Q: What does PBEsol give for Li₂CN₂ in I4/mmm?
A: The unit-cell parameter a is 3.658 angstrom, the c-axis lattice parameter is 8.694 angstrom, the mass per unit volume is 1.539 g/cm³, the average nearest-neighbour interatomic distance is 1.563 angstrom, the shortest N–neighbor distance in the first coordination shell is 1.235 angstrom and the distance from N to its farthest first-shell neighbor is 1.235 angstrom.
Experiment gives it a = 3.69, c = 8.67 Å (tetragonal) and a density of 1.51 g/cm³ (tetragonal).

Q: What does PBEsol give for bcc V (at p = 3 GPa)?
A: The unit-cell parameter a is 2.945 angstrom, the mass per unit volume is 6.622 g/cm³, the average nearest-neighbour interatomic distance is 2.551 angstrom, the shortest V–neighbor distance in the first coordination shell is 2.551 angstrom, the distance from V to its farthest first-shell neighbor is 2.551 angstrom and the volumetric strain is -1.470 %.
Experiment gives V (bcc, Im-3m) at ambient pressure a density of 6.1 g/cm³. Experiment gives V (cubic, Im-3m) at ambient pressure a = 3.02 Å.

Task: estimate the PBEsol result for Mg₃ZnO₄ in I4/mmm ((001) in-plane biaxial strain of +3.6%).
Answer: unit-cell parameter a 4.378 angstrom, c-axis lattice parameter 8.251 angstrom, mass per unit volume 4.248 g/cm³, average nearest-neighbour interatomic distance 2.059 angstrom, shortest O–neighbor distance in the first coordination shell 2.047 angstrom and distance from O to its farthest first-shell neighbor 2.189 angstrom

Task: estimate the PBEsol result for 1T-LiTiS₂ in P3̄m1.
Answer: unit-cell parameter a 3.383 angstrom, c-axis lattice parameter 6.155 angstrom, mass per unit volume 3.236 g/cm³ and average nearest-neighbour interatomic distance 2.465 angstrom
Experiment gives it a = 3.459, c = 6.188 Å (hexagonal layered, powder).

Q: What does PBEsol give for fluorite-type LaH₂ in Fm3̄m?
A: The unit-cell parameter a is 5.595 angstrom, the mass per unit volume is 5.344 g/cm³, the average nearest-neighbour interatomic distance is 2.423 angstrom, the shortest H–neighbor distance in the first coordination shell is 2.423 angstrom and the distance from H to its farthest first-shell neighbor is 2.423 angstrom.
Measurements on it find a = 5.663 Å (fluorite) and a density of 5.14 g/cm³ (fcc).

Q: What does PBEsol give for breithauptite (NiSb) in P63/mmc (at 5 GPa)?
A: The unit-cell parameter a is 3.870 angstrom, the c-axis lattice parameter is 5.010 angstrom, the mass per unit volume is 9.223 g/cm³, the average nearest-neighbour interatomic distance is 2.533 angstrom, the shortest Sb–neighbor distance in the first coordination shell is 2.561 angstrom and the distance from Sb to its farthest first-shell neighbor is 2.561 angstrom.
As measured, NiSb (NiAs type, P63/mmc) at ambient pressure has a = 3.948, c = 5.15 Å. As measured, NiSb (breithauptite, niccolite type, P63/mmc) at ambient pressure has a density of 8.639 g/cm³ (298 K, X-ray diffraction).

Q: What does rev-vdW-DF2 give for graphite (C) in P6₃/mmc ((0001) in-plane biaxial strain of +1%)?
A: The unit-cell parameter a is 2.490 angstrom, the c-axis lattice parameter is 6.591 angstrom, the mass per unit volume is 2.255 g/cm³, the average nearest-neighbour interatomic distance is 1.437 angstrom, the shortest C–neighbor distance in the first coordination shell is 1.437 angstrom and the distance from C to its farthest first-shell neighbor is 1.437 angstrom.
In experiments on unstrained C (hexagonal diamond (lonsdaleite, 2H), P63/mmc), the density is 3.52 g/cm³ (theoretical density from lattice constants). In experiments on unstrained C (hexagonal, P63/mmc), a = 2.461, c = 6.701 Å (293 K).

Task: estimate the r2SCAN result for B₂NP in P4̄m2 (ε_[001] = -1%, uniaxial).
Answer: unit-cell parameter a 2.908 angstrom, c-axis lattice parameter 4.095 angstrom, mass per unit volume 3.194 g/cm³, average nearest-neighbour interatomic distance 1.735 angstrom, shortest N–neighbor distance in the first coordination shell 1.686 angstrom and distance from N to its farthest first-shell neighbor 1.686 angstrom

Q: What does PBEsol give for CsCl-type YIn?
A: The unit-cell parameter a is 3.705 angstrom, the mass per unit volume is 6.651 g/cm³ and the average nearest-neighbour interatomic distance is 3.209 angstrom.
As measured, it has a = 3.81 Å (diffraction).

Task: estimate the PBEsol result for famatinite Cu₃SbS₄ in I4̄2m.
Answer: unit-cell parameter a 5.339 angstrom, c-axis lattice parameter 10.63 angstrom, mass per unit volume 4.827 g/cm³, average nearest-neighbour interatomic distance 2.286 angstrom, shortest S–neighbor distance in the first coordination shell 2.260 angstrom and distance from S to its farthest first-shell neighbor 2.467 angstrom
When it is measured, a = 5.387, c = 10.748 Å (powder, combined X-ray and neutron Rietveld refinement) and the density is 4.52 g/cm³ (famatinite, given as specific gravity).

Task: estimate the PBEsol result for LiBC in P63/mmc.
Answer: unit-cell parameter a 2.740 angstrom, c-axis lattice parameter 6.949 angstrom, mass per unit volume 2.187 g/cm³, average nearest-neighbour interatomic distance 1.838 angstrom, shortest Li–neighbor distance in the first coordination shell 2.350 angstrom and distance from Li to its farthest first-shell neighbor 2.350 angstrom
Measurements on it find a = 2.751, c = 7.055 Å (hexagonal layered, ordered B-C layers, 300 K, x-ray powder diffraction).

Task: estimate the PBEsol result for hcp Lu.
Answer: unit-cell parameter a 3.447 angstrom, c-axis lattice parameter 5.345 angstrom, mass per unit volume 10.56 g/cm³ and average nearest-neighbour interatomic distance 3.332 angstrom
When Lu (P63/mmc) is measured, a = 3.509, c = 5.559 Å (hcp, X-ray diffraction) and the density is 9.84 g/cm³ (α, hcp, 293 K).

Q: What does PBEsol give for antifluorite Na₂Se in Fm3̄m?
A: The unit-cell parameter a is 6.781 angstrom, the mass per unit volume is 2.662 g/cm³, the average nearest-neighbour interatomic distance is 2.936 angstrom, the shortest Se–neighbor distance in the first coordination shell is 2.936 angstrom and the distance from Se to its farthest first-shell neighbor is 2.936 angstrom.
Measurements on it find a = 6.81 Å (fluorite, X-ray diffraction) and a density of 2.625 g/cm³ (C1).

Task: estimate the PBEsol result for MgO in Fm-3m.
Answer: unit-cell parameter a 4.210 angstrom, mass per unit volume 3.588 g/cm³, average nearest-neighbour interatomic distance 2.105 angstrom and average distance from Mg to its 6 nearest neighbors 2.105 angstrom
In the lab, it shows a = 4.216 Å (rock salt, powder, 298 K, X-ray diffraction) and a density of 3.56 g/cm³ (periclase, listed as specific gravity).

Q: What does PBEsol give for C15 YIr2 in Fd-3m?
A: The unit-cell parameter a is 7.493 angstrom, the mass per unit volume is 14.94 g/cm³ and the average nearest-neighbour interatomic distance is 2.802 angstrom.
Experimentally, YIr2 (Fd-3m) has a = 7.526 Å (MgCu2 type (C15)).

Task: estimate the PBEsol result for stishovite (SiO2) in P42/mnm.
Answer: unit-cell parameter a 4.186 angstrom, c-axis lattice parameter 2.675 angstrom, mass per unit volume 4.257 g/cm³, average nearest-neighbour interatomic distance 1.763 angstrom, shortest Si–neighbor distance in the first coordination shell 1.763 angstrom and distance from Si to its farthest first-shell neighbor 1.811 angstrom
Measurements on it find a = 4.179, c = 2.665 Å (stishovite, 298 K, X-ray diffraction) and a density of 4.2874 g/cm³ (stishovite, 298 K, X-ray diffraction).

Task: estimate the PBEsol result for half-Heusler LiAlSi.
Answer: unit-cell parameter a 5.900 angstrom, mass per unit volume 2.006 g/cm³ and average nearest-neighbour interatomic distance 2.555 angstrom
Measurements on it find a = 5.922 Å (MgAgAs type).

Q: What does PBEsol give for NaCl-type LaSb?
A: The unit-cell parameter a is 6.452 angstrom, the mass per unit volume is 6.447 g/cm³ and the average nearest-neighbour interatomic distance is 3.226 angstrom.
Measurements on it find a = 6.49 Å (powder, X-ray diffraction).

Task: estimate the PBEsol result for zircon-type LuPO4 in I41/amd.
Answer: unit-cell parameter a 6.796 angstrom, c-axis lattice parameter 5.952 angstrom, mass per unit volume 6.524 g/cm³ and average nearest-neighbour interatomic distance 1.665 angstrom
When LuPO4 (I41/amd) is measured, a = 6.792, c = 5.954 Å (zircon) and the density is 6.5 g/cm³ (single crystal, Ce-activated).

Q: What does PBEsol give for TaAs in Fdd2?
A: The unit-cell parameter a is 4.856 angstrom, the unit cell dimension b is 4.857 angstrom, the c-axis lattice parameter is 11.58 angstrom, the mass per unit volume is 12.44 g/cm³, the average nearest-neighbour interatomic distance is 2.596 angstrom and the average distance from As to its 6 nearest neighbors is 2.603 angstrom.

Q: What does PBEsol give for GaAlBAs₃ in P3m1 ((112̄0) in-plane biaxial strain of +2%)?
A: The unit-cell parameter a is 3.842 angstrom, the c-axis lattice parameter is 9.666 angstrom, the mass per unit volume is 4.535 g/cm³, the average nearest-neighbour interatomic distance is 2.279 angstrom, the shortest Al–neighbor distance in the first coordination shell is 2.405 angstrom and the distance from Al to its farthest first-shell neighbor is 2.483 angstrom.

Q: What does PBEsol give for Au (at p = 2 GPa)?
A: The unit-cell parameter a is 4.067 angstrom, the mass per unit volume is 19.45 g/cm³, the average nearest-neighbour interatomic distance is 2.876 angstrom, the shortest Au–neighbor distance in the first coordination shell is 2.876 angstrom, the distance from Au to its farthest first-shell neighbor is 2.876 angstrom and the volumetric strain is -1.108 %.
Experiment gives Au (fcc, Fm-3m) at ambient pressure a = 4.07 Å (298 K). Experiment gives Au (native gold, Fm-3m) at ambient pressure a density of 19.3 g/cm³.

Task: estimate the PBEsol result for rocksalt BaTe.
Answer: unit-cell parameter a 6.943 angstrom, mass per unit volume 5.258 g/cm³, average nearest-neighbour interatomic distance 3.472 angstrom and average distance from Te to its 6 nearest neighbors 3.472 angstrom
When BaTe (Fm-3m) is measured, a = 6.99 Å (rock-salt, 298 K) and the density is 5.13 g/cm³ (298 K).

Q: What does PBEsol give for hexagonal close-packed Y (at p = 4.5 GPa)?
A: The unit-cell parameter a is 3.475 angstrom, the c-axis lattice parameter is 5.452 angstrom, the mass per unit volume is 5.179 g/cm³, the average nearest-neighbour interatomic distance is 3.385 angstrom, the shortest Y–neighbor distance in the first coordination shell is 3.385 angstrom and the distance from Y to its farthest first-shell neighbor is 3.475 angstrom.
As measured, Y (A3, P63/mmc) at ambient pressure has a = 3.64, c = 5.76 Å. As measured, Y (α, hcp, P63/mmc) at ambient pressure has a density of 4.478 g/cm³.